In5Al3P4Sb4 in R3m, +0.8% biaxial strain in the (0001) plane by mBEEF → theoretical bandgap energy 0.00 eV
C3H2F6O4S2 in P21, monoclinic, under 1 GPa pressure by rVV10 (remark: doubtful) → effective mass of electrons 3.36 m_0
Ca3SiO in Pnma, at 4.5 GPa by evGW0@r2SCAN → theoretical smallest direct gap 0.754 eV; vs experiment: Ca3SiO (Pnma) at ambient pressure: band gap 0.87 eV (powder, diffuse reflectance)
RbLiCoSe2 in I-4m2, tetragonal, in the unit cell of RbLiCdSe2 by GGA-PBEsol → net magnetic moment μ 0.60 Bohr magnetons per atom